Calculated properties

trigonal In3Ag2Co2Sb3 in P3m1, #156, [1-100] axis strained uniaxially by -1.2% | r2SCAN | volume: 21.2 Å³/atom
orthorhombic magnesium aluminate in Cmcm, #63 | PBEsol (remark: doubtful) | directional harmonic mean hole mass ⟨1/mh*⟩⁻¹: 1.150 m0
Fe5PtCoNi3 in P4mm, -0.8% biaxial strain in the (001) plane | PBEsol | unit-cell parameter a: 2.537 Å | unit-cell parameter c: 17.58 Å | density: 10.41 g/cm^3 | avg. NN distance rNN: 2.478 Å | shortest Fe–neighbor distance in the first coordination shell: 2.451 Å | longest Fe–X distance (X = first-shell neighbor): 2.660 Å
Zr6FeGaSn in P-6, -3% biaxial strain in the (0001) plane, other dimensions held | r2SCAN | DOS within ~0.2 eV of EF: 1.052 states/eV per atom | E(ε) − E(0): 32.61 meV/atom | mean biaxial stress (tension positive): -8.790 GPa
defect chalcopyrite manganese gallium selenide, [001] axis strained uniaxially by +0.5% | WC | calculated energy band gap: 1.00 eV; vs experimental value: unstrained MnGa2Se4 (defective chalcopyrite, I-4): band gap = 2.67 eV (single crystal, 0 K, temperature-dependent optical absorption)
trigonal NaYV3O8 in P3m1, #156 | PBE+U | heat of formation: -2.62 eV atom⁻¹
monoclinic NbPtS2Se2 in Pm, #6, pressure: 1 GPa | TPSS | calculated energy band gap: 0.00 eV
hexagonal La2Cu2PbSn in P-6m2, #187, biaxially strained by -1.6% in the (0001) plane | PET-OMAD-S (machine-learned potential) | volume: 23.8 Å³/atom
rhombohedral SrCdS2O8 in R-3, #148, at the lattice parameters of SrMgS2O8 | HSE06 | CBM effective mass: 0.58 m0
monoclinic Ru2As3P in Pm, #6 | LDA | heat of formation: -0.43 eV atom⁻¹
monoclinic Fe2Co5Ni5 in C2/m, #12, (010) in-plane biaxial strain of +1%, no out-of-plane cell relaxation | r2SCAN | magnetic moment: 1.54 Bohr magnetons per atom
hexagonal NbRuGe in P-6m2, #187 | HSE06 | heat of formation: -0.53 eV atom⁻¹
monoclinic Sc4Ta3NbO16 in C2, #5 | MACE-MPA-0 (machine-learned potential) | volume: 12.0 Å³/atom
tetragonal Ti4CoPd in P4/mmm, #123 | r2SCAN+SOC | magnetic moment: 0.09 Bohr magnetons per atom
cubic MgZrPdCd in F-43m, #216 | vdW-DF-cx | heat of formation: -0.41 eV atom⁻¹
tetragonal Co2CuAl3 in P4/mmm, #123, biaxially strained by +0.75% in the (100) plane | HSE06 | DOS within ~0.2 eV of EF: 0.255 states/eV per atom | E(ε) − E(0): 1.011 meV/atom | mean biaxial stress (tension positive): 2.082 GPa
tetragonal Sr4Zn in I4/mmm, #139, (100) in-plane biaxial strain of +2.4%, no out-of-plane cell relaxation | PET-OMAD-S (machine-learned potential) | E(ε) − E(0): 5.636 meV/atom | mean biaxial stress (tension positive): 0.860 GPa
Cr2Se2ClI in Pmm2 | evGW@r2SCAN | calculated energy band gap: 1.89 eV
LaNbP2 in R-3m, on the lattice of LaHfP2 | PBEsol | avg. NN distance rNN: 2.697 Å | mean bond length between the Nb site and its 6 nearest neighbours: 2.615 Å
CoPt5 in Cmmm | N12 | magnetic moment: 0.57 Bohr magnetons per atom
orthorhombic Zr3Co3Zn2Hg in Ama2, #40, Pm ordered phase, 67% dissimilar pairs | PBEsol | heat of formation: -0.28 eV atom⁻¹
hexagonal SrHOCl in P63mc, #186 | ωB97X | calculated energy band gap: 11.15 eV
Ba2SrFeSe6 in I4/m | PBEsol | magnetic moment: 0.39 Bohr magnetons per atom
AgLiWO4 in I-4, on the lattice of NaLiWO4 | PBEsol | elastic constant C33: 46.65 GPa | elastic constant C44: 13.00 GPa | Poisson's ratio (Voigt–Reuss–Hill average): 0.361 | isotropic aggregate VP: 3.036 km s⁻¹ | transverse acoustic velocity vT in polycrystalline form: 1.416 km s⁻¹ | elastic-constant Debye temperature TD: 187.3 K